First-principles data

Formula, Space group, Case, expt., Theory, Volume per atom [Å³ per atom]
Cr1 Fe1 La1 O4, "R3m, rhombohedral", -, -, PET-OMat-S (machine-learned potential), 14.3
Al1 Ce1 Sn1, "I4_1md, tetragonal", -0.8% isotropic strain within the (001) plane, -, DFT (PBEsol), 24.6
C3 Nb2 Ta1, "Immm, orthorhombic", -, -, PET-OMat-S (machine-learned potential), 11.4
Fe2 Mn1 Pd7 Pt2, "Pmm2, orthorhombic", -, -, PET-OMat-S (machine-learned potential), 14.8
O4 Sn3 Zn1, "P4mm, tetragonal", under 1.5 GPa, -, optB88-vdW, 17.8
As2 Ba1 Cu1 Ru1, "I-4m2, tetragonal", -, -, PET-OMAD-S (machine-learned potential), 20.6
Ga2PAs, Pmn21, -, -, PET-OMat-S+D3(BJ) (machine-learned potential), 21.5
ordered Cd0.5Zn0.5Se0.5S0.5, "Pmm2, orthorhombic", -3% isotropic strain within the (001) plane, -, r2SCAN meta-GGA, 23.4
As1 B2 N1, "Amm2, orthorhombic", -, -, PBE+D3(BJ), 12.6
WSeTe, P63mc, -0.75% biaxial strain in the (0001) plane, -, PBE+D3(BJ), 21.7
Ga2 Na6 Zn1, "C2/m, monoclinic", -, -, DFT (PBEsol), 25.9
CsCl-type ScRu, -, under 6 GPa, ScRu (Pm-3m) at ambient pressure: volume 16.43 Å³/atom (diffraction), DFT (PBEsol), 15.4
Al1 N6 Sc5, "Cm, monoclinic", -, -, PET-OMAD-S (machine-learned potential), 12.6
Cu2 Ni1 O3, "P4_2/mmc, tetragonal", uniaxial strain ∥ [110]: +1.2%, -, PET-MAD-S 1.6 (machine-learned potential), 10.3
Bi2 Fe1 O6 Sc1, "R3, rhombohedral", -2% isotropic strain within the (0001) plane, -, SevenNet-0 (machine-learned potential), 13.1
Al1 Ga2 P2 Sb1, "I-4m2, tetragonal", -, -, PET-MAD-S 1.6 (machine-learned potential), 23.0
Ge2 Sc2 Te5, "P-3m1, trigonal", -, -, rev-vdW-DF2, 28.5
Hf1 Si6 W2, "C222, orthorhombic", -, -, PET-OMAD-S (machine-learned potential), 14.0
rock-salt germanium(II) selenide, "Fm-3m, cubic", -, GeSe (Pnma): volume 22.91 Å³/atom (diffraction), r2SCAN meta-GGA, 22.2
Mn1 S5 Zn4, "P3m1, trigonal", "P3m1 chemical order, 20% hetero-pairs", -, DFT (PBE), 20.6
PbCdTe2, P-6m2, -, -, DFT-LDA, 37.7
ordered Mg0.25Cd0.25Zn0.5Te, "Pm, monoclinic", -, -, DFT (PBEsol), 30.8
ordered Na0.5Li0.5IrO2, "P2/m, monoclinic", +1.2% isotropic strain within the (010) plane, -, SevenNet-0 (machine-learned potential), 11.1
Ni4 Si7 V4, "I4/mmm, tetragonal", -, -, DFT (PBE), 12.3
Ca1 Ir6 Si4 Zr1, "P6/mmm, hexagonal", -, -, MACE-MPA-0 (machine-learned potential), 16.1
Pt2 Sb2 Sn1 Te6, "R3m, rhombohedral", -1% isotropic strain within the (0001) plane, -, rev-vdW-DF2, 27.5
C1 N3 V4, "Pm-3m, cubic", uniaxial strain ∥ [001]: -2.4%, -, r2SCAN meta-GGA, 8.6
Al3P2As, P3m1, -, -, DFT (PBEsol), 21.2
rhombohedral moly disulfide, -, uniaxial strain ∥ [11-20]: +1.2%, unstrained MoS2 (R3m): volume 17.73 Å³/atom (diffraction), PBE+D3(BJ), 17.3
C14 TiMn2, -, -2% isotropic strain within the (0001) plane, unstrained TiMn2 (P63/mmc): volume 13.27 Å³/atom (diffraction), DFT (PBE), 12.3
Ga2AlAs3, P3m1, -1.6% biaxial strain in the (10-10) plane, -, PET-OMAD-S (machine-learned potential), 22.3
Mo2 Ta1 W5, "Pm, monoclinic", +1% isotropic strain within the (010) plane, -, DFT (PBEsol), 16.0